Computed values

Li₂GaAlO₄ (space group P-3m1)
functional: MACE-MPA-0 (machine-learned potential)
volume: 10.7 Å³/atom

Ga3As2Sb (space group Imm2), -1% biaxial strain in the (100) plane
functional: MACE-MPA-0+D3(BJ) (machine-learned potential)
volume: 24.3 Å³/atom

Co₂RuPd₂Si₅ (space group P4mm)
functional: GGA-PBEsol
volume: 12.2 Å³/atom

ZrTiNbN3 (space group P3m1)
functional: PET-OMat-S (machine-learned potential)
volume: 10.9 Å³/atom

HfNb₂O₆ (space group I4/mmm)
functional: GGA-PBEsol
volume: 10.2 Å³/atom

GaAlP₂ (space group R3m)
functional: GGA-PBEsol
volume: 20.3 Å³/atom

EuPd₂PAs (space group P4mm)
functional: SevenNet-l3i5 (machine-learned potential)
volume: 18.7 Å³/atom

Hf₃ZrN₄ (space group C2/m), -2% uniaxial strain parallel to [001]
functional: PET-OMat-S (machine-learned potential)
volume: 11.7 Å³/atom

Ge₂HfZrO₆ (space group I4mm), 6 GPa
functional: PET-MAD-S 1.6 (machine-learned potential)
volume: 13.3 Å³/atom

Ni₃Zn (space group Pm-3m)
functional: r2SCAN+rVV10
volume: 11.0 Å³/atom

Pb₃C₂Ge (space group I-4m2)
functional: r²SCAN
volume: 22.8 Å³/atom

Bi₅SbSe₄Te₅ (space group Cm)
functional: GFN1-xTB (tight binding)
volume: 28.2 Å³/atom

CsCl-type VMn
functional: GGA-PBE
volume: 11.9 Å³/atom
expt.: volume = 12.19 Å³/atom (diffraction)

Pt5SSe6Te3 (space group P3m1)
functional: r2SCAN+D3(BJ)
volume: 21.9 Å³/atom

hcp In
functional: r²SCAN
volume: 26.5 Å³/atom
expt.: In (I4/mmm): volume = 26.02 Å³/atom (diffraction)

SiC (space group P63/mmc), +2% uniaxial strain along [11-20]
functional: CHGNet 0.3.0 (machine-learned potential)
volume: 8.5 Å³/atom
expt.: unstrained SiC (R3m): volume = 10.34 Å³/atom (diffraction)